RaAg2GeS4 [I222], carriers: holes by HSE -> smallest eigenvalue of the HSE06 hole effective mass tensor 0.44 m_e, HSE06 hole effective mass along the heaviest direction 0.66 m_e, assured hole DOS mass mdh calculated with the HSE06 hybrid functional 0.49 m_e, hole Fermi surface complexity factor (HSE06) 1.0, assured HSE06 complexity factor for holes 1.0, minimum same-k energy spacing between the topmost valence band and the next near the valence band maximum in HSE06 1.44 eV
V2Mo2O11 [P-1] by r²SCAN -> energy above the convex hull of competing phases 24 meV per atom
ScTi2Mo2Tc2 [R-3m], (11-20) face by r²SCAN -> surface formation energy 2.4 J/m²
PbAl2S3 [P-3m1], (0001) face by r²SCAN -> surface formation energy 0.0 J/m²
AgRh2Te4 [C2/m] by r2SCAN+rVV10 -> theoretical density 8.29 g cm⁻³, energy above the convex hull of competing phases 67 meV per atom, E_coh 3.89 eV/atom, D(EF) 0.15 per eV per atom
TiNiRh2 [Cmcm], (001) face by r²SCAN -> E_vac − EF 4.7 eV
Ba2SiTe2S2 [P2_1/m] by r2SCAN+rVV10 -> modulus of rigidity (G) 17 GPa, Young modulus 44 GPa
CsMgScSe2S [P2/m] by G0W0 from r2SCAN -> calculated Eg (G0W0) 2.71 eV
WO3 [P2_12_12_1] by r2SCAN+U -> theoretical density 5.71 g cm⁻³, energy above the convex hull of competing phases 25 meV per atom; vs observed: WO3 (P21/c): density = 7.16 g/cm³ (specific gravity)
Cd2SF2 [P4_2/nmc] by r2SCAN+rVV10 -> magnetic moment 0.0 Bohr magnetons per atom
CdBeS2 [Pna2_1] by r2SCAN+rVV10 -> theoretical density 4.07 g cm⁻³, energy above the convex hull of competing phases 24 meV per atom, E_coh 3.82 eV/atom
LaBi8Fe7(BO3)16 [P-1] by r2SCAN+U (remark: the magnetic order is undecided) -> magnetic moment 0.1 Bohr magnetons per atom
PbPdTe2F2 [R-3m] by r²SCAN (remark: without spin-orbit coupling) -> calculated energy gap 0.3 eV
wurtzite InP by r2SCAN+rVV10 -> theoretical density 4.75 g cm⁻³, energy above the convex hull of competing phases -247 meV per atom, E_coh 3.44 eV/atom; vs observed: InP (F-43m): cohesive energy = 3.48 eV per atom; InP (cubic -43m, F-43m): density = 4787 kg/m³, or 4.787 g/cm³
BaSiH4 [Pnma] by HSE -> calculated minimum direct energy gap 2.37 eV
NaSr2Si2PN6 [P2_1/c] by GGA-PBEsol -> enthalpy of formation -1.1 eV/atom
ZnAl2TiN4 [Pc] by r²SCAN -> bulk modulus 191 GPa
Zr3GeO7 [C2/c], N on O's site by r2SCAN+rVV10, against HSE06's band edges -> acceptor ionization energy 0.86 eV, deepest-level depth for N 0.86 eV
LiMg2AlTe4 [I-42m] by r2SCAN+rVV10 -> magnetic moment 0.0 Bohr magnetons per atom
Sc5Ti3N8 [R-3m] by r2SCAN+rVV10 -> cell volume per atom 10 Å3/atom
Tl2Zr8N7 [P-3m1], (0001) face by r2SCAN+rVV10 -> surface formation energy 0.6 J/m²
RbZn3GaS5 [C2/c] by r2SCANh -> enthalpy of formation -1.1 eV/atom
Zn2SiO4 [I-42d] by r²SCAN -> magnetic moment 0.0 Bohr magnetons per atom
Mg3Ta4O12F2 [C2/c], (100) face by r²SCAN -> surface formation energy 1.0 J/m²
tetragonal GeS2 [I-42d] by r2SCAN+rVV10 -> cell volume per atom 23 Å3/atom; vs observed: volume = 22.88 Å³/atom (diffraction)
TiTcSi [P-62m], (20-21) face by r²SCAN -> E_vac − EF 4.2 eV
Li5TaO5 [C2/m] by an optimally tuned hybrid with spin-orbit coupling -> calculated energy gap 6.6 eV
Be2Al6O11 [C2/c] by r²SCAN -> cell volume per atom 8 Å3/atom
MgHf4Nb6Pb4C8 [P2/m] by r²SCAN -> modulus of rigidity (G) 70 GPa, Young modulus 178 GPa
VO2F [C2/c], (31-2) surface by r2SCAN+U+rVV10 -> surface formation energy 0.4 J/m²
TaTe2 [C2/m] by rev-vdW-DF2 -> magnetic moment 0.0 Bohr magnetons per atom
Bi12RhTa2IO28 [P1] by HSE -> enthalpy of formation -1.3 eV/atom